We ran revPBE on monoclinic HfGeSi<sub>4</sub>N<sub>8</sub> in Pm, #6 and found that its hole eff. mass (directional harmonic avg.) is 1.289 m_e.
We ran AM05 on rhombohedral ordered Mg<sub>1.5</sub>Zn<sub>0.5</sub>SiO<sub>4</sub> in R-3m, #166 and found that its CBM effective mass is 0.34 m_e.
When wurtzite cadmium(II) telluride in P6<sub>3</sub>mc, #186 is calculated with PET-OMAD-S+D3(BJ) (machine-learned potential), the G<sub>H</sub> is 12.44 GPa, the Young's modulus (Voigt–Reuss–Hill average) is 34.15 GPa, the C<sub>11</sub> is 61.52 GPa, the C<sub>12</sub> is 39.24 GPa, the C<sub>13</sub> is 32.05 GPa and the C<sub>33</sub> is 72.17 GPa. Experimentally, CdTe (F-43m) has a shear modulus of 14.2 GPa and a Young's modulus of 36.5 GPa (polycrystal, 298 K, hot-pressed Irtran).
When orthorhombic In<sub>3</sub>NPAs in Imm2, #44 is calculated with PET-MAD-S 1.6+D3(BJ) (machine-learned potential), the volume per atom is 22.3 Å3/atom.
When monoclinic FeLi<sub>2</sub>O<sub>3</sub> in C2/m, #12 (biaxially strained by +2% in the (001) plane) is calculated with DFT (PBEsol), the density of states within about 0.4 eV of the Fermi energy is 0.414 states/eV per atom, the largest on-site spin moment is 1.685 μB, the strain energy is 5.493 meV per atom and the mean biaxial stress (tension positive) is 5.819 GPa.
We ran MACE-MPA-0 (machine-learned potential) on orthorhombic MnCd<sub>2</sub>SeTe<sub>2</sub> in Imm2, #44 (biaxially strained by -1% in the (001) plane) and found that its volume per atom is 32.8 Å3/atom.
We ran DFT (PBEsol) on monoclinic Ni<sub>2</sub>PtCoSi<sub>4</sub> in Pm, #6 (biaxially strained by +1% in the (001) plane) and found that its volume per atom is 12.6 Å3/atom.
When rhombohedral ZnCoAsBr in R3m, #160 is calculated with DFT (PBEsol), the density of states within about 0.2 eV of the Fermi energy is 0.355 states/eV per atom and the mean Fermi velocity ⟨v<sub>F</sub>⟩ is 3.577 10⁵ m/s.
When tetragonal Al<sub>7</sub>Cu<sub>2</sub>Ru<sub>5</sub> in P4/mmm, #123 (+2.4% biaxial strain in (001), no Poisson relaxation) is calculated with DFT (r2SCAN), the mean biaxial stress (tension positive) is 9.638 GPa.
When rhombohedral CdCaF<sub>4</sub> in R-3m, #166 (+2.25% biaxial strain in (10-10), no Poisson relaxation) is calculated with GLLB-SC, the calculated E<sub>gap</sub> is 7.59 eV.
We ran r²SCAN+SOC on B2 ruthenium monoaluminide in Pm-3m, #221 and found that its ΔH<sub>f</sub> is -0.72 eV/atom. Measurements on it find a formation enthalpy of -109 kJ/mol (calorimetry).
We ran PBEsol+D3(BJ) on monoclinic LuLaSe<sub>3</sub> in P2<sub>1</sub>/m, #11 (remark: doubtful: it relaxed to a cell whose proportions differ from the given one's by over 8%) and found that its hole eff. mass (directional harmonic avg.) is 0.856 m_e.
When aluminium nitride is calculated with DFT (PBE), the CBM effective mass is 0.30 m_e.
We ran DFT (PBEsol) on Si5Ge2Sn3 in Cm (+3% biaxial strain in the (001) plane) and found that its lattice constant a is 22.05 angstrom, its cell parameter along the b axis is 4.201 angstrom, its cell parameter along the c axis is 5.624 angstrom, its D<sub>calc</sub> is 4.248 g/cm^3, its mean nearest-neighbour (NN) spacing is 2.477 angstrom and its minimum distance from Sn to its nearest neighbors is 2.584 angstrom.
When orthorhombic V<sub>2</sub>FeMg<sub>2</sub>O<sub>8</sub> in Cmce, #64 is calculated with PBE+U, the largest on-site spin moment is 3.720 μB.
We ran DFT (PBE) on cubic HfV<sub>2</sub>Si in Fm-3m, #225 (remark: doubtful) and found that its volume per atom is 14.8 Å3/atom.